Simulation summary

[HISS] trigonal Cl1 Eu2 H3 (P-3m1), I_{Cl}, 1 in every 4 substituted: calculated widest gap near the Fermi level = 1.911 eV, calculated gap between filled and empty levels = 1.911 eV, net spin moment of the cell = 56 μB, largest spin moment on one atom = 6.826 μB
[LDA] monoclinic H1 I1 Na2 S1 (P21/m): calculated widest gap near the Fermi level = 3.129 eV, calculated gap between filled and empty levels = 3.129 eV
[PBEsol] Pb7SSe4Te2 (C2/m), neutral Li interstitial, 42-atom cell: calculated widest gap near the Fermi level = 0.283 eV, calculated gap between filled and empty levels = 0.000 eV
[GW (G₀W₀@r2SCAN)] Pb7SnSe8 (P-1), neutral Pb vacancy (site 2 of 4), 32-atom cell: calculated widest gap near the Fermi level = 0.780 eV, calculated gap between filled and empty levels = 0.780 eV
[HSE06] Cu2ZnSiSe4 (Pmn21), I substituting for Se (site 3 of 3), 1 in 16: calculated widest gap near the Fermi level = 1.222 eV, calculated gap between filled and empty levels = 0.000 eV; vs lab value: undoped Cu2ZnSiSe4 (orthorhombic, wurtzite-derived, Pmn21): band gap 2.2 eV
[r2SCAN+D3(BJ)] hexagonal mercuric oxide, Au_{Hg}, 1 in every 12 substituted (remark: doubtful): calculated widest gap near the Fermi level = 0.623 eV; vs lab value: undoped HgO (Pnma): band gap 2.2 eV (at an unstated temperature)
[HSE06] MgAl2Se4 (I-42m), P substituting for Se, 1 in 20 (remark: doubtful): calculated widest gap near the Fermi level = 1.760 eV
[MVS] rhombohedral Ga1 In1 S1 Se1 (R3m), Cd_{Ga} (next to 1 In and 3 Se), 1 in every 8 substituted: calculated widest gap near the Fermi level = 1.263 eV, calculated gap between filled and empty levels = 0.000 eV
[HSE06] orthorhombic Ca2 Mg1 O3 (Immm), P_{O} (site 2 of 2), 1 in every 15 substituted: calculated widest gap near the Fermi level = 2.389 eV, calculated gap between filled and empty levels = 1.554 eV, net spin moment of the cell = 1 μB, largest spin moment on one atom = 0.421 μB
[r2SCAN50] Cs3AuO (P63/mmc), S substituting for O, 1 in 6: calculated widest gap near the Fermi level = 4.777 eV, calculated gap between filled and empty levels = 4.777 eV
[HSE06] trigonal O9 Sn1 Sr3 Ti2 (P-3m1), Va_{Sr} (q = 0) (site 2 of 2), cell size N_atoms = 30 (remark: doubtful: the moment doesn't fit the electron count, so bands are partly filled on this k-mesh): calculated widest gap near the Fermi level = 3.413 eV, calculated gap between filled and empty levels = 0.000 eV, net spin moment of the cell = 1 μB, largest spin moment on one atom = 0.220 μB
[rMS-RPBEl] monoclinic Cr1 Li1 S2 (C2/m), Cr_{Li} (q = 0), cell size N_atoms = 32: calculated widest gap near the Fermi level = 0.866 eV, calculated gap between filled and empty levels = 0.142 eV
[HSE06] tetragonal Be1 C1 N2 (I-42d), Ge_{N}, 1 in every 24 substituted: calculated widest gap near the Fermi level = 1.781 eV, calculated gap between filled and empty levels = 1.781 eV, net spin moment of the cell = 1 μB, largest spin moment on one atom = 0.077 μB
[HSE06] monoclinic Hg1 S3 Zn2 (P21), Ag_{Hg}, 1 in every 4 substituted: calculated widest gap near the Fermi level = 1.724 eV, calculated gap between filled and empty levels = 0.000 eV
[GW (G₀W₀@r2SCAN)] scheelite-type zirconium silicate: calculated widest gap near the Fermi level = 6.292 eV, calculated gap between filled and empty levels = 6.292 eV; vs lab value: ZrSiO4 (I41/amd): band gap 7.1 eV (estimate from synchrotron-excited luminescence spectra)
[HSE06] monoclinic Ga1 In2 Sb3 (P21), O_{i} (q = 0), cell size N_atoms = 24: calculated widest gap near the Fermi level = 0.501 eV, calculated gap between filled and empty levels = 0.501 eV
[B1WC] trigonal Ba1 Fe1 I1 O6 (P312) (remark: not the ground state): calculated widest gap near the Fermi level = 2.405 eV, calculated gap between filled and empty levels = 2.405 eV, largest spin moment on one atom = 4.128 μB
[HSE06] trigonal K1 Li2 Lu1 Sb2 (P-3m1): calculated widest gap near the Fermi level = 1.180 eV, calculated gap between filled and empty levels = 1.180 eV
[DSH] rhombohedral Hf1 S6 Zr2 (R-3): calculated widest gap near the Fermi level = 1.949 eV, calculated gap between filled and empty levels = 1.949 eV
[HSE06] wurtz-stannite copper zinc silicon sulfide, Se_{S} (site 1 of 3), 1 in every 16 substituted: calculated widest gap near the Fermi level = 2.565 eV, calculated gap between filled and empty levels = 2.565 eV; vs lab value: undoped Cu2ZnSiS4 (orthorhombic, wurtzite-derived, Pmn21): band gap 3.04 eV
[B1WC] rhombohedral H3 Li1 Mg1 (R-3), Co_{Li}, 1 in every 8 substituted: calculated widest gap near the Fermi level = 3.091 eV, calculated gap between filled and empty levels = 3.091 eV, net spin moment of the cell = 2 μB, largest spin moment on one atom = 1.727 μB
[r²SCAN] hexagonal Cu1 Ge1 Se7 Y3 (P63), Si_{Ge}, 1 in every 4 substituted: calculated widest gap near the Fermi level = 1.576 eV, calculated gap between filled and empty levels = 1.576 eV
[r²SCAN] monoclinic K2 O4 Zn3 (C2/c): calculated widest gap near the Fermi level = 1.989 eV, calculated gap between filled and empty levels = 1.989 eV
[r²SCAN] ZnS (P3m1), Na substituting for Zn (site 2 of 8), 1 in 24: calculated widest gap near the Fermi level = 2.574 eV, calculated gap between filled and empty levels = 0.000 eV; vs lab value: undoped ZnS (zincblende, F-43m): band gap 3.66 eV (300 K, direct)
[LDA] Zn6S5Se (Pm): calculated widest gap near the Fermi level = 1.496 eV, calculated gap between filled and empty levels = 1.496 eV
[HSE06] monoclinic Cd2 Hg4 Se3 Te3 (Cm), Ga_{Hg} (next to 2 Se and 2 Te), 1 in every 12 substituted: calculated widest gap near the Fermi level = 0.230 eV, calculated gap between filled and empty levels = 0.000 eV
[HSE06] rhombohedral Ni1 O6 Pt1 Sr3 (R-3c), F_{i} (q = 0), cell size N_atoms = 44 (remark: doubtful: the result may owe much to the strain of another method's geometry): calculated widest gap near the Fermi level = 3.280 eV, calculated gap between filled and empty levels = 0.157 eV
[HSE06+D3(BJ)] W2SSe3 (Imm2), I substituting for Se (site 2 of 3), 16.7% I: calculated widest gap near the Fermi level = 0.783 eV, calculated gap between filled and empty levels = 0.000 eV
[HSE06] tetragonal O1 S1 Zn2 (I-42d), Cl_{O}, 1 in every 10 substituted: calculated widest gap near the Fermi level = 2.424 eV, calculated gap between filled and empty levels = 0.000 eV; vs lab value: ZnO0.5S0.5 (alloy): band gap 2.6 eV (film)
[HSE06] tetragonal F1 P1 Ra1 Zn1 (P4/nmm): calculated widest gap near the Fermi level = 1.110 eV, calculated gap between filled and empty levels = 1.110 eV
[HSE06] orthorhombic SiO2 (silica) (Cmc21), F_{O} (site 2 of 5), 1 in every 16 substituted: calculated widest gap near the Fermi level = 5.418 eV, calculated gap between filled and empty levels = 0.959 eV, net spin moment of the cell = 1 μB, largest spin moment on one atom = 0.079 μB; vs lab value: undoped SiO2 (phase not stated): band gap 8.6 eV
[HSE06] orthorhombic perovskite YGaO3, Ge_{Ga}, 1 in every 8 substituted: calculated widest gap near the Fermi level = 4.762 eV, calculated gap between filled and empty levels = 0.000 eV